Crystal & Space group & System & Theory & Remark & Result & experiment \\
\hline
Al1 Au1 Sr2 & R3m, rhombohedral & - & vdW-DF-cx & doubtful: it includes the strain energy of another functional's geometry & ΔH$_{f}$ -0.45 eV atom⁻¹ & - \\
Cd1 Ni6 Ta1 & P4/mmm, tetragonal & ε$_{biax}$ = -3% in the (001) plane, all other strains zero & GGA-PBEsol & - & density of electronic states g(E) within roughly 0.2 eV on either side of the Fermi level 0.748 states/eV per atom; energy relative to the unstrained structure 34.56 meV/atom; average in-plane stress (tensile positive) -16.03 GPa & - \\
Se & Cmme, orthorhombic & under an applied pressure of 1.5 GPa & r2SCAN+rVV10 & - & average volume per atom 27.2 Å³ per atom & Se (P21/c) at ambient pressure: volume = 29.81 Å³/atom (299 K, diffraction) \\
Ni3GaC & Pm-3m & - & SOGGA & - & density of electronic states g(E) within roughly 0.2 eV on either side of the Fermi level 0.438 states/eV per atom; Hill-averaged shear modulus G$_{H}$ 76.93 GPa; Young's modulus E in the Hill approximation 207.6 GPa; single-crystal elastic constant C11 415.1 GPa; single-crystal elastic constant C12 136.2 GPa; single-crystal elastic constant C44 50.50 GPa & - \\
Pt5SnSb & P4/mmm & at 12 GPa & OFR2 & - & density of electronic states g(E) within roughly 0.2 eV on either side of the Fermi level 0.396 states/eV per atom & - \\
Au1 Ga1 S1 Te1 & Cc, monoclinic & - & PET-MAD-S 1.6 (machine-learned potential) & - & ΔH$_{f}$ -0.39 eV atom⁻¹ & - \\
Cl6 Cr1 In1 Sn1 & P3, trigonal & - & DD-RSH-CAM & - & maximum spin magnetic moment on a single atom 2.930 μB & - \\
Au2 Co2 O6 Te1 & C2/m, monoclinic & (010)-plane biaxial strain: +1.5% & CHGNet 0.3.0 (machine-learned potential) & - & energy relative to the unstrained structure 2.269 meV/atom; average in-plane stress (tensile positive) 1.615 GPa & - \\